Computed values

| formula | space group | system | functional | remark | result | experimental value |
|---|---|---|---|---|---|---|
| zincblende BrCu | - | - | AM05 | - | a-axis lattice constant 5.615 angstrom | a = 5.69 Å (zinc blende, 300 K, X-ray diffraction) |
| spinel CdIn<sub>2</sub>S<sub>4</sub> | - | - | PBE+D3 | - | electronic contribution to the dielectric constant 7.15 | electronic permittivity = 6.5 |
| CHf<sub>2</sub>Sn MAX phase | #194 | - | AM05 | - | average volume per atom 16.9 A^3/atom | - |
| CsErZnSe3 | Cmcm | - | r²SCAN+D3 | - | a-axis lattice constant 4.094 angstrom; b 15.843 angstrom; cell length c 10.805 angstrom | a = 4.117, b = 15.816, c = 10.857 Å (153 K, diffraction, on the paper's own axes) |
| orthorhombic Ba<sub>2</sub>In<sub>2</sub>Se<sub>5</sub> | #61 | geometry from r2SCAN plus rVV10 nonlocal correlation | CAM-B3LYP | - | computed VBM–CBM gap 4.93 eV | - |
| CeB6 | Pm-3m | - | DFT-PBE | in its own antiferromagnetic order | magnetic moment 0.00 Bohr magnetons per atom | - |
| Y2Fe14B | P42/mnm | - | r²SCANh | - | a-axis lattice constant 8.793 angstrom; cell length c 12.122 angstrom | a = 8.732, c = 11.946 Å (tetragonal, single crystal) |
| alpha-F<sub>2</sub>HK | #140 | - | DFT-r2SCAN | - | formation energy -2.43 eV per atom | formation enthalpy = -927.7 kJ/mol (298.15 K) |
| Tl2Ba2CaCu2O8 | I4/mmm | - | DFT-r2SCAN | - | average volume per atom 14.8 A^3/atom | volume = 14.52 Å³/atom (diffraction) |
| chalcopyrite AlCuTe<sub>2</sub> | - | - | revTPSS | - | average volume per atom 27.2 A^3/atom | - |
| monoclinic CoLi<sub>3</sub>MnNiO<sub>6</sub> | #5 | - | revPBE | - | computed VBM–CBM gap 0.97 eV | - |
| L21 Co<sub>2</sub>GeMn | - | - | r²SCAN+D4 | - | μ<sub>spin</sub>(Co) 1.04 μB; μ<sub>spin</sub>(Mn) 3.16 μB | ordered moment = 0.93 μB (for Co, XMCD), ordered moment = 3.25 μB (for Mn, XMCD) |
| antifluorite Mg<sub>2</sub>Pb | - | - | revTPSS | - | isotropic modulus of rigidity 24.7 GPa; isotropic modulus of elasticity E 61.3 GPa; ν (polycrystalline) 0.242; C11 67.6 GPa; C12 25.6 GPa; C13 25.6 GPa | shear modulus = 28.3 GPa, Young's modulus = 68.2 GPa, Poisson's ratio = 0.21, C11 = 71.7 GPa, C12 = 22.1 GPa |
| pyrochlore Hf<sub>2</sub>La<sub>2</sub>O<sub>7</sub> | - | - | RPBE | the highest polar mode's | Γ-point TO mode frequency 460 cm^-1 | - |
| LuPd3 | Pm-3m | - | DFT-PBEsol | - | average volume per atom 16.2 A^3/atom | volume = 16.43 Å³/atom (diffraction) |
| B2 CuY | - | - | r²SCAN0 | - | formation energy -0.20 eV per atom | formation enthalpy = -39 kJ/mol, or -0.2 eV/atom |